Simulation summary

ordered Ta₀.₅Nb₀.₅P in #7, (010) facet, 14.1 Å film by PET-OMat-S (machine-learned potential) => surface energy 2.23 J/m²
MgCd₂C₃N₆ in #12, (010) facet, 15.5 Å film by DFT (r2SCAN) => surface energy 0.61 J/m²
ZrPtSi₂ in #31, (100) facet, 4.1 Å film by DFT (PBEsol) => density of states within about 0.2 eV of the Fermi level 0.475 states/eV per atom
HfTaSe₄ in #12, 2D sheet, 2 layers by PBE+D3(BJ) => cleavage energy 0.55 J/m²
W₂Mo₂Te₅SSe₂ in #8, Sb_Te (site 4 of 5), 1 in 10 by SevenNet-l3i5 (machine-learned potential) (remark: doubtful: it includes the strain energy of another functional's geometry) => substitution energy 0.50 eV
MgCdCl4 in C2/m by PET-OMAD-S+D3(BJ) (machine-learned potential) => lowest optical phonon at the zone centre (negative if imaginary) 69.21 cm⁻¹
hcp Ag, (0001) facet, 14.5 Å film by EAM (force field) => surface energy 0.91 J/m² [expt.: Ag (Fm-3m): mean surface energy 1.13 J/m² (solid-vapor)]
PdAg₂ in #71 by revPBE => density of states at the Fermi level 0.298 states/eV per atom, mean Fermi velocity 10.10 10⁵ m/s
orthorhombic Ni₂Ge, (010) facet, 5.7 Å film by DFT (LDA) => work function 5.07 eV
Nb₂SeS₃Br₄ in #8 by rev-vdW-DF2 => hole mass (harmonic mean over directions) 1.803 m_e
rock-salt TaC in Fm-3m, (001) surface, 8.9 Å film by DFT (PBE) (remark: doubtful: it includes the strain energy of another functional's geometry) => surface energy 1.56 J/m² [expt.: TaC (phase not stated): mean surface energy 1.29 J/m² (1373 K)]
alpha-quartz SiO2 in P3121, (0001) surface, 9.1 Å film by DFT (PBEsol) => mean distance to the nearest neighbour 1.595 Å, distance between the film's outermost nuclei 8.163 Å, shortest distance between two atoms 1.525 Å
chalcopyrite ZnSnAs2 in I-42d, (110) surface, 8.3 Å film by hybrid DFT (HSE06) => electron affinity 4.17 eV
KFeCl₃ in #62 by DFT (LDA) => largest spin moment on one atom 3.465 μB [expt.: ordered moment 4.1 μB (for Fe, 4.2 K, neutron powder diffraction)]
MnBi₂Te₄, 2D sheet, under +0.8% of biaxial strain in its plane by DFT (PBEsol) => ionization potential 4.71 eV
CdI2-type MgI₂, 2D sheet, 1 layer by DFT (LDA) => cleavage energy 0.12 J/m²